Simulation summary

Q: What does PBE give for bismuth manganese oxide (BiMnO3) [R3m] (-3% (11-20) biaxial strain, out-of-plane dimension fixed)?
A: The calculated energy band gap is 0.0 eV.
Measurements on unstrained BiMnO3 (monoclinic distorted perovskite, C2/c) find a band gap of 0.9 eV (powder, soft X-ray emission and absorption).

Q: What does HSE06 give for barium strontium fluoride (BaSrF4) [P4/mmm] (+2% (100) biaxial strain)?
A: The calculated energy band gap is 8.3 eV.

Task: estimate the r2SCAN result for BaSrNbZrO6 [Pmmm] (keeping the BaSrNbTiO6 lattice).
Answer: mean NN distance 2.153 Å and mean Zr-site bond distance (CN = 6) 2.033 Å

Q: What does PBEsol give for Fe [I4/mmm] (+2.4% strain applied along the [001] axis)?
A: The net magnetization is 0.0 μ_B/atom.
Experiment gives Fe (bct, I4/mmm) a saturation moment per atom of 2.2 μB (40 K, 0.8 nm film on MgO(001), Au capped, polarised neutron reflection).